| compound | space group | case | functional | remark | average volume per atom [Å³/atom] | lab value |
|---|---|---|---|---|---|---|
| hexagonal Li₂Co₁₂As₃P₄ | P-6, hexagonal | - | PBE | - | 11.9 | - |
| orthorhombic InGaPAs | I2₁2₁2₁, orthorhombic | -0.5% [010] uniaxial strain | PBEsol | - | 23.9 | - |
| trigonal ordered Sn₀.₀₆₂₅Ge₀.₅₆₂₅Si₀.₃₇₅ | P3m1, trigonal | -2.4% biaxial strain parallel to (0001) | PBE | - | 22.3 | - |
| hexagonal AgSn | P6₃/mmc, hexagonal | - | r2SCAN | - | 23.2 | - |
| hexagonal ordered W₀.₅Mo₀.₅O₂ | P-6m2, hexagonal | +1% [1-100] uniaxial strain | PET-MAD-S 1.6+D3(BJ) (machine-learned potential) | - | 11.7 | - |
| monoclinic Y₂ScGaN₄ | P2/m, monoclinic | - | PBEsol | - | 12.4 | - |
| cubic Ni₂InSn | Fm-3m, cubic | +1% biaxial strain parallel to (001) | PBE | - | 16.0 | - |
| hexagonal Dy₃Mn₇BC | P6₃/mmc, hexagonal | - | PBE | - | 14.2 | - |
| trigonal ScGe₂GaSe₅ | P3m1, trigonal | - | rVV10 | - | 23.7 | - |
| CaTiMoO6 | P312 | +2% uniaxial strain along [0001] | PBE | - | 13.2 | - |
| In3AlSb2As2 | C2 | - | r2SCAN | - | 30.1 | - |
| cubic BaGd | Pm-3m, cubic | +2% biaxial strain parallel to (001) | LDA | - | 38.6 | - |
| tetragonal TiGeO₄ | P-42₁m, tetragonal | -2.25% biaxial strain parallel to (001) | CHGNet 0.3.0+D3(BJ) (machine-learned potential) | - | 9.8 | - |
| NaLiAs2Se4 | Cm | +1% uniaxial strain along [010] | PET-OMAD-S (machine-learned potential) | - | 22.5 | - |
| tetragonal ZrAl | P4/mmm, tetragonal | +0.8% [001] uniaxial strain | revTPSS | - | 19.0 | - |
| hexagonal ZrN | P6₃/mmc, hexagonal | - | LDA | - | 12.1 | ZrN (Fm-3m): volume 11.99 Å³/atom (diffraction) |
| Sn2SeTe | R-3m | - | revPBE | - | 30.8 | - |
| tetragonal ordered PbS₀.₂Te₀.₈ | I4/mmm, tetragonal | +1.5% biaxial strain parallel to (001) | r2SCAN | - | 34.1 | - |
| orthorhombic Cd₂Zn₂Se₃Te | Pmm2, orthorhombic | - | PBE | - | 28.0 | - |
| hexagonal Gd₂O₃ | P-3m1, trigonal | -3% [1-100] uniaxial strain | PBEsol | - | 13.8 | unstrained Gd2O3 (Ia-3): volume 15.70 Å³/atom (diffraction) |
| trigonal In₂Ga₂SSe₃ | P3m1, trigonal | - | vdW-DF | - | 30.3 | - |
| 8H-SiC | - | -0.5% [1-100] uniaxial strain | PET-OMAD-S (machine-learned potential) | - | 10.3 | unstrained SiC (8-layer polytype, P63mc): volume 10.34 Å³/atom (diffraction) |
| cubic Sr₂BiFeO₆ | Fm-3m, cubic | - | AM05 | not the ground state; doubtful | 13.4 | - |
| tetragonal V₉CoB₆ | I4/m, tetragonal | - | PBE | - | 10.1 | - |